Calculated properties

- rock-salt scandium nitride [Fm-3m, no. 225], ε_biax = +3% in the (001) plane, all other strains zero: B3LYP calculated E_gap 1.41 eV; vs measured: unstrained ScN (Fm-3m): band gap = 0.9 eV
- CdSSe3Zn3 [R3m, no. 160], uniaxial strain ε = +2% along [1-100]: PBE0@PBE calculated E_gap 2.73 eV
- AlGa5N6 [Cm, no. 8], +1.5% (100) biaxial strain: GGA-PBE calculated E_gap 1.82 eV
- lithium hexafluoroplatinate(IV) [P4_2/mnm, no. 136], +2% (001) biaxial strain: HSE06@PBE calculated E_gap 4.68 eV
- Ti4C3N [R-3m], on the lattice of Zr4C3N: GGA-PBEsol calculated E_gap 0.00 eV
- cubic perovskite strontium titanate, uniaxial strain ε = -3% along [001]: GW (G0W0@LDA) calculated E_gap 3.36 eV; vs measured: unstrained SrTiO3 (Pm-3m): band gap = 3.2 eV (powder, photoelectrochemical photocurrent spectrum)
- N3Sc2Y [Cmcm, no. 63]: r²SCAN calculated E_gap 0.40 eV
- NbSnS4 [Cmmm]: SCAN calculated E_gap 0.00 eV
- SnCuO2 [P4mm]: r2SCAN+D3(BJ) calculated E_gap 0.00 eV
- ordered Ge0.5Si0.5O2 [P2_1/c, no. 14]: HSE06+D3(BJ) calculated E_gap 5.06 eV
- ordered Hf0.5Zr0.5Se2 [P-4m2, no. 115]: HSE06@PBE (remark: doubtful: the step to a band edge, which was taken from another method's bands, may not hold here) calculated E_gap 0.95 eV
- B2 W0.5Mo0.5, +1.5% (001) biaxial strain: r²SCAN calculated E_gap 0.00 eV